InBiSe3 in P21/m was studied in HSE06, where its calculated band gap E_g equals 1.34 eV. In the lab, InBiSe3 (alloy, R-3m) shows a band gap of 0.85 eV (film, optical).

CaSr2P2 in Cmc21 was studied in strained cells' levels (r2SCAN, without spin-orbit coupling), where its electron DP constant equals 3.7 eV.